{"formula": "CuSe", "sg": "P4₂/mmc, #131", "xc": "PBEsol", "remark": "without LO-TO splitting", "top zone-centre optical mode [cm^-1]": 255, "experiment": "CuSe (hexagonal CuSe, P63/mmc): highest zone-centre phonon 262 cm⁻¹ (powder, micro-Raman spectroscopy)"}
{"formula": "LiCaAlAs2", "sg": "Pmmm", "xc": "PET-OMat-S (machine-learned potential)", "remark": "without LO-TO splitting", "top zone-centre optical mode [cm^-1]": 377}
{"formula": "Eu₃FeO", "sg": "Pm-3m, #221", "xc": "SevenNet-0 (machine-learned potential)", "remark": "without LO-TO splitting", "top zone-centre optical mode [cm^-1]": 127}
{"formula": "Sn₃Se₂Te", "sg": "P-3m1, #164", "case": "-1.5% isotropic strain within the (0001) plane", "xc": "SevenNet-0 (machine-learned potential)", "remark": "without LO-TO splitting", "top zone-centre optical mode [cm^-1]": 162}
{"formula": "rutile VO2", "sg": "P42/mnm", "xc": "PBEsol", "remark": "without LO-TO splitting", "top zone-centre optical mode [cm^-1]": 698, "experiment": "VO2 (low-temperature phase, P21/c): highest zone-centre phonon 710 cm⁻¹ (infrared-active, E perpendicular to a_m, infrared spectroscopy)"}
{"formula": "NbMo", "sg": "Cmmm, #65", "case": "at 16 gigapascals", "xc": "PBEsol", "remark": "without LO-TO splitting", "top zone-centre optical mode [cm^-1]": 287}
{"formula": "RuNi₆Al", "sg": "P4/mmm, #123", "xc": "SevenNet-0 (machine-learned potential)", "remark": "without LO-TO splitting", "top zone-centre optical mode [cm^-1]": 324}
{"formula": "Na2TlBC2", "sg": "P-6m2", "xc": "PET-MAD-S 1.6 (machine-learned potential)", "remark": "without LO-TO splitting", "top zone-centre optical mode [cm^-1]": 784}
{"formula": "Li₂SrTaNbSe₇", "sg": "Cmmm, #65", "xc": "MACE-MPA-0 (machine-learned potential)", "remark": "without LO-TO splitting", "top zone-centre optical mode [cm^-1]": 321}
{"formula": "Hg₂STe", "sg": "P3m1, #156", "case": "+2% uniaxial deformation along [0001]", "xc": "PBEsol", "remark": "without LO-TO splitting", "top zone-centre optical mode [cm^-1]": 234}
{"formula": "YScN₂", "sg": "P4/mmm, #123", "xc": "SevenNet-0 (machine-learned potential)", "remark": "without LO-TO splitting", "top zone-centre optical mode [cm^-1]": 498}
{"formula": "CuAlCr4S8", "sg": "F-43m", "xc": "PBE", "remark": "without LO-TO splitting", "top zone-centre optical mode [cm^-1]": 398}
{"formula": "4H-SiC", "case": "uniaxial ε_[0001] = -2.4%, ε_⊥ = 0", "xc": "GFN1-xTB (tight binding)", "remark": "without LO-TO splitting", "top zone-centre optical mode [cm^-1]": 800, "experiment": "unstrained SiC (3-layer polytype, F-43m): highest zone-centre phonon 795 cm⁻¹ (Raman)"}
{"formula": "HfMoSi", "sg": "P3m1, #156", "xc": "PET-OMAD-S (machine-learned potential)", "remark": "without LO-TO splitting", "top zone-centre optical mode [cm^-1]": 424}
{"formula": "InGaB₂N₄", "sg": "P3m1, #156", "xc": "PET-OMAD-S (machine-learned potential)", "remark": "without LO-TO splitting", "top zone-centre optical mode [cm^-1]": 1229}
{"formula": "LiSbS2", "sg": "Pmmm", "xc": "LDA", "remark": "without LO-TO splitting", "top zone-centre optical mode [cm^-1]": 468}
{"formula": "ZB InP", "case": "-1% uniaxial deformation along [110]", "xc": "PBE", "remark": "without LO-TO splitting", "top zone-centre optical mode [cm^-1]": 286, "experiment": "unstrained InP (zinc blende (B3), F-43m): highest zone-centre phonon 306.9 cm⁻¹ (confocal micro-Raman)"}
{"formula": "AgNa₃O₂", "sg": "R-3m, #166", "xc": "PBE+U+D3(BJ)", "remark": "without LO-TO splitting", "top zone-centre optical mode [cm^-1]": 491}
{"formula": "AgCoO₂", "sg": "R-3m, #166", "xc": "PBEsol", "remark": "without LO-TO splitting", "top zone-centre optical mode [cm^-1]": 540}
{"formula": "SnSi₄C₂Ge₃", "sg": "Cm, #8", "xc": "GFN1-xTB (tight binding)", "remark": "without LO-TO splitting", "top zone-centre optical mode [cm^-1]": 670}
{"formula": "Mg₃ZnO₄", "sg": "Pm-3m, #221", "xc": "PBE", "remark": "without LO-TO splitting", "top zone-centre optical mode [cm^-1]": 506}
{"formula": "AlGa₂As₃", "sg": "P3m1, #156", "xc": "PET-OMAD-S (machine-learned potential)", "remark": "without LO-TO splitting", "top zone-centre optical mode [cm^-1]": 355}
{"formula": "HfZr", "sg": "P-6m2, #187", "case": "+1.5% isotropic strain within the (0001) plane", "xc": "PET-OMat-S (machine-learned potential)", "remark": "without LO-TO splitting", "top zone-centre optical mode [cm^-1]": 122}
{"formula": "zuktamrurite (FeP₂)", "case": "+4.5% isotropic strain within the (001) plane", "xc": "r²SCAN", "remark": "without LO-TO splitting", "top zone-centre optical mode [cm^-1]": 427}